DFT results

According to PBEsol+D3(BJ), perovskite NaMgF$_{3}$ (space group Pnma) ((001) biaxial strain, ε = +2.25%) has a theoretical band gap of 6.8 eV.
According to LAK, TaW$_{4}$C$_{5}$ (space group P$\bar{6}$m2) ((0001) biaxial strain, ε = +4.5%) has a theoretical band gap of 0.0 eV.
At the HSE06@PBE level, MgGeO2 (space group Amm2) (at 5 GPa) shows a theoretical band gap of 1.6 eV.
In experiments on HfTiO4 (orthorhombic, Pbcn), the optical gap is 3.42 eV (film, annealed, indirect allowed transition, XPS Hf:Ti 0.38:0.62, optical absorption). At the rSCAN level, HfTiO4 (space group Pc) shows a theoretical band gap of 3.5 eV.
At the DFT (LDA) level, TiSnS$_{4}$ (space group P2/m) (cell parameters taken from ZrSnS$_{4}$) shows a theoretical band gap of 0.0 eV.
At the r2SCAN0 level, Ge$_{2}$SbAlTe$_{5}$ (space group P3m1) ((0001) biaxial strain, ε = -2%) (remark: doubtful: the step to a band edge, which was taken from another method's bands, may not hold here) shows a theoretical band gap of 0.7 eV.
At the DFT-PBEsol level, Nb$_{4}$Ga$_{3}$Al (space group Pmmm) shows a theoretical band gap of 0.0 eV.
At the DFT-PBEsol level, hexagonal YPdAl ((11$\bar{2}$0) biaxial strain, ε = -2%) shows a theoretical band gap of 0.0 eV.
At the DFT-HSE06 level, WMo$_{2}$Si$_{6}$ (space group C222) (uniaxially strained by -4.5% along [010], zero transverse strain) shows a theoretical band gap of 0.5 eV.
Experimentally, MgCl2 (R-3m) has a band gap of 9.2 eV. According to HSE03, alpha-MgCl2 (space group R-3m) has a theoretical band gap of 6.7 eV.
According to HSE06@PBE, BaBiO$_{2}$Br (space group I4mm) (uniaxial strain ∥ [110]: +1%) has a theoretical band gap of 2.9 eV.
At the HSE03 level, BaCaSn$_{2}$O$_{6}$ (space group Amm2) shows a theoretical band gap of 2.7 eV.
At the DFT-PBEsol level, BaCaZr$_{2}$O$_{6}$ (space group P4/mmm) shows a theoretical band gap of 3.1 eV.
As measured, SnSe2 (P-3m1) has a band gap of 1.0 eV (n-type). At the GW (G₀W₀@LDA) level, 1T-SnSe$_{2}$ ((0001) biaxial strain, ε = -0.5%) shows a theoretical band gap of 0.7 eV.
According to DFT-HSE06, Sc2In2GaN5 (space group R3m) has a theoretical band gap of 2.1 eV.
According to DFT-r2SCAN, KLaRuO$_{4}$ (space group I4mm) (+4.5% biaxial strain in (001), no Poisson relaxation) has a theoretical band gap of 0.0 eV.
According to DFT-r2SCAN, LiSbSe$_{2}$ (space group Cm) has a theoretical band gap of 0.4 eV.
At the DFT-PBEsol level, Li3Al2NiO6 (space group C2/m) shows a theoretical band gap of 0.3 eV.
At the PBE+D3(BJ)-ATM level, GeSiO4 (space group P21/c) shows a theoretical band gap of 2.1 eV.
At the PW91 level, InCu$_{7}$O$_{4}$ (space group P2/m) (4 GPa) (remark: doubtful: it relaxed to a cell whose proportions differ from the given one's by over 8%) shows a theoretical band gap of 0.0 eV.
In the lab, C (Fd-3m) shows a band gap of 5.47 eV (diamond II). According to PBE+SOC, C (space group Fd$\bar{3}$m) has a theoretical band gap of 4.1 eV.
According to DFT-PBEsol, FeCoPtNi (space group Pmmm) (under +4.5% shear between [010] and [100]) has a theoretical band gap of 0.0 eV.
In experiments on WMoS2Se2 (alloy, P63/mmc), the optical gap is 1.74 eV (nanostructure, UV-Vis absorbance). At the GW (G₀W₀@PBE) level, WMoS$_{2}$Se$_{2}$ (space group P$\bar{6}$m2) (remark: doubtful) shows a theoretical band gap of 1.2 eV.
In experiments on unstrained TiSi (Pnma), the band gap is 0 eV (metallic, no gap). At the DFT-r2SCAN level, FeB-type TiSi (space group Pnma) (+3% uniaxial strain along [001], other dimensions held) shows a theoretical band gap of 0.0 eV.